Simulation summary

Q: What does DFT-r2SCAN give for Sn3PbS4 in Pm-3m?
A: The polycrystalline longitudinal sound velocity is 4.218 km s⁻¹, the transverse acoustic velocity v_T in polycrystalline form is 2.369 km s⁻¹ and the Debye temperature from elastic constants is 268.2 K.

Q: What does rigid-ion Morse (force field) give for cubic perovskite CaSnO3?
A: The polycrystalline longitudinal sound velocity is 7.323 km s⁻¹, the transverse acoustic velocity v_T in polycrystalline form is 4.209 km s⁻¹ and the Debye temperature from elastic constants is 592.9 K.
In experiments on CaSnO3 (orthorhombic, Pnma), the longitudinal speed of sound is 6.97 km/s (polycrystal) and the transverse speed of sound is 4.02 km/s (polycrystal).

Task: estimate the DFT-PBEsol result for orthorhombic NaLiAg2Cl4 in Pmm2.
Answer: polycrystalline longitudinal sound velocity 3.723 km s⁻¹, transverse acoustic velocity v_T in polycrystalline form 1.740 km s⁻¹ and Debye temperature from elastic constants 215.3 K

Q: What does DFT-PBE give for rhombohedral Mg2TiGeO6 in R3?
A: The polycrystalline longitudinal sound velocity is 8.014 km s⁻¹, the transverse acoustic velocity v_T in polycrystalline form is 4.427 km s⁻¹ and the Debye temperature from elastic constants is 674.7 K.

Task: estimate the PET-MAD-S 1.6 (machine-learned potential) result for AlGa3As3Sb in Pmm2.
Answer: polycrystalline longitudinal sound velocity 4.738 km s⁻¹, transverse acoustic velocity v_T in polycrystalline form 2.764 km s⁻¹ and Debye temperature from elastic constants 315.4 K

Task: estimate the DFT-PBEsol result for rhombohedral AlInB2O6 in R-3.
Answer: polycrystalline longitudinal sound velocity 8.298 km s⁻¹, transverse acoustic velocity v_T in polycrystalline form 4.604 km s⁻¹ and Debye temperature from elastic constants 729.8 K

Q: What does PET-OMat-S (machine-learned potential) give for cubic CsCdCl3 in Pm-3m?
A: The polycrystalline longitudinal sound velocity is 3.527 km s⁻¹, the transverse acoustic velocity v_T in polycrystalline form is 1.923 km s⁻¹ and the Debye temperature from elastic constants is 204.8 K.

Q: What does MACE-MPA-0+D3(BJ) (machine-learned potential) give for zinc-blende InP in F-43m?
A: The polycrystalline longitudinal sound velocity is 4.854 km s⁻¹, the transverse acoustic velocity v_T in polycrystalline form is 2.463 km s⁻¹ and the Debye temperature from elastic constants is 277.6 K.
Experimentally, it has a longitudinal speed of sound of 5.13 km/s (zincblende, 300 K), a transverse speed of sound of 3.103 km/s (zincblende, 300 K, one of two shear modes) and a Debye temperature of 321 K (zincblende, 0 K).

Q: What does DFT-PBE give for cubic SrSnO3 in Pm-3m?
A: The polycrystalline longitudinal sound velocity is 6.554 km s⁻¹, the transverse acoustic velocity v_T in polycrystalline form is 3.804 km s⁻¹ and the Debye temperature from elastic constants is 523.1 K.

Task: estimate the MEAM (force field) result for cubic CoCu2 in Fm-3m.
Answer: polycrystalline longitudinal sound velocity 4.801 km s⁻¹, transverse acoustic velocity v_T in polycrystalline form 2.585 km s⁻¹ and Debye temperature from elastic constants 356.7 K

Task: estimate the PET-OMat-S (machine-learned potential) result for Al3InN4 in P-43m.
Answer: polycrystalline longitudinal sound velocity 8.346 km s⁻¹, transverse acoustic velocity v_T in polycrystalline form 4.791 km s⁻¹ and Debye temperature from elastic constants 695.0 K

Task: estimate the MACE-MPA-0 (machine-learned potential) result for In4Al2B2Sb3As5 in Amm2.
Answer: polycrystalline longitudinal sound velocity 3.973 km s⁻¹, transverse acoustic velocity v_T in polycrystalline form 1.944 km s⁻¹ and Debye temperature from elastic constants 220.0 K

Q: What does r2SCAN+D3(BJ) give for cubic BSb in F-43m?
A: The polycrystalline longitudinal sound velocity is 6.118 km s⁻¹, the transverse acoustic velocity v_T in polycrystalline form is 3.880 km s⁻¹ and the Debye temperature from elastic constants is 485.4 K.

Task: estimate the PET-OMat-S (machine-learned potential) result for cubic Rb2MnHgF6 in Fm-3m.
Answer: polycrystalline longitudinal sound velocity 3.894 km s⁻¹, transverse acoustic velocity v_T in polycrystalline form 1.913 km s⁻¹ and Debye temperature from elastic constants 245.1 K

Task: estimate the GFN1-xTB (tight binding) result for triclinic GaBAl6P8 in P1.
Answer: polycrystalline longitudinal sound velocity 7.100 km s⁻¹, transverse acoustic velocity v_T in polycrystalline form 3.943 km s⁻¹ and Debye temperature from elastic constants 479.2 K

Task: estimate the EAM (force field) result for Pd.
Answer: polycrystalline longitudinal sound velocity 4.659 km s⁻¹, transverse acoustic velocity v_T in polycrystalline form 2.028 km s⁻¹ and Debye temperature from elastic constants 278.3 K
Experimentally, Pd (Fm-3m) has a longitudinal speed of sound of 4.64 km/s (cubic, 0 K), a transverse speed of sound of 1.958 km/s (298 K, quasi-isotropic) and a Debye temperature of 274 K (compiled low-temperature limit).

Task: estimate the PET-OMAD-S (machine-learned potential) result for monoclinic In3AlGaN5 in Cm.
Answer: polycrystalline longitudinal sound velocity 6.164 km s⁻¹, transverse acoustic velocity v_T in polycrystalline form 3.247 km s⁻¹ and Debye temperature from elastic constants 453.8 K

Q: What does SevenNet-0 (machine-learned potential) give for In6SbAs2P3 in P31m?
A: The polycrystalline longitudinal sound velocity is 3.720 km s⁻¹, the transverse acoustic velocity v_T in polycrystalline form is 1.904 km s⁻¹ and the Debye temperature from elastic constants is 206.9 K.

Task: estimate the PET-OMAD-S+D3(BJ) (machine-learned potential) result for trigonal In6P3Sb2As in P31m.
Answer: polycrystalline longitudinal sound velocity 4.011 km s⁻¹, transverse acoustic velocity v_T in polycrystalline form 2.036 km s⁻¹ and Debye temperature from elastic constants 224.3 K

Task: estimate the DFT-PBEsol result for cubic CsSrF3 in Pm-3m.
Answer: polycrystalline longitudinal sound velocity 4.115 km s⁻¹, transverse acoustic velocity v_T in polycrystalline form 2.230 km s⁻¹ and Debye temperature from elastic constants 267.1 K

Task: estimate the DFT-PBE result for cubic V4Co4SnSi3 in P-43m.
Answer: polycrystalline longitudinal sound velocity 6.879 km s⁻¹, transverse acoustic velocity v_T in polycrystalline form 3.781 km s⁻¹ and Debye temperature from elastic constants 520.6 K

Q: What does SevenNet-0 (machine-learned potential) give for rock-salt MgSe in Fm-3m?
A: The polycrystalline longitudinal sound velocity is 5.197 km s⁻¹, the transverse acoustic velocity v_T in polycrystalline form is 2.809 km s⁻¹ and the Debye temperature from elastic constants is 338.6 K.

Q: What does DFT-PBEsol give for rock-salt ZnO in Fm-3m?
A: The polycrystalline longitudinal sound velocity is 6.333 km s⁻¹, the transverse acoustic velocity v_T in polycrystalline form is 3.151 km s⁻¹ and the Debye temperature from elastic constants is 493.6 K.
Experimentally, ZnO (P63mc) has a longitudinal speed of sound of 6.4 km/s (300 K) and a transverse speed of sound of 2868 m/s (ceramic, conventionally sintered, extrapolated to zero porosity, ultrasonic velocity). Experimentally, ZnO (wurtzite, P63mc) has a Debye temperature of 416 K (extrapolated to 0 K).

Q: What does DFT-PBE give for rhombohedral Cu3NbSeS3 in R3m?
A: The polycrystalline longitudinal sound velocity is 4.028 km s⁻¹, the transverse acoustic velocity v_T in polycrystalline form is 2.375 km s⁻¹ and the Debye temperature from elastic constants is 280.6 K.